## aluminium oxide hydroxide (Pmn2₁, #31)
r²SCAN results
electronic permittivity by r2SCAN: 3.00

## Sn₂BF₆I (P1, #1)
r²SCAN results
electronic permittivity by r2SCAN: 3.55

## tetragonal barium dioxide (I4/mmm, #139)
r²SCAN results
electronic permittivity by r2SCAN: 3.36

## CaSrSeS₃ (C2, #5)
r²SCAN results
electronic permittivity by r2SCAN: 5.71

## cesium hexabromobismuthate(III) (P4₂/m, #84)
r²SCAN results
electronic permittivity by r2SCAN: 3.40

## NbCsB₂O₆ (Pmn2₁, #31)
r²SCAN results
electronic permittivity by r2SCAN: 3.23

## AgYS₂ (P4̄2₁m, #113)
r²SCAN results
electronic permittivity by r2SCAN: 6.99

## spinel Al₂HgSe₄
r²SCAN results
electronic permittivity by r2SCAN: 8.62

## zirconium(IV) oxide (Pnma, #62)
r²SCAN results
electronic permittivity by r2SCAN: 4.75
observed: ZrO2 (tetragonal, P42/nmc): electronic permittivity 4.9 (orientation average)

## La₂SrO₄ (Pnma, #62)
r²SCAN results
electronic permittivity by r2SCAN: 4.18

## HgSrO₂ (R3̄m, #166)
r²SCAN results
electronic permittivity by r2SCAN: 3.57

## AlSrSiN₃ (Cc, #9)
r²SCAN results
electronic permittivity by r2SCAN: 4.56

## HgAs₂O₆ (P6₃/mcm, #193)
r²SCAN results
electronic permittivity by r2SCAN: 4.31

## ZnC₂PH₆Cl (P2₁/c, #14)
r²SCAN results
electronic permittivity by r2SCAN: 3.13

## cubic potassium metatantalate
r²SCAN results
electronic permittivity by r2SCAN: 4.90
observed: electronic permittivity 4.3 (single crystal, infrared reflectivity)

## Sr2GaNbO6 (C2/m)
r²SCAN results
electronic permittivity by r2SCAN: 4.39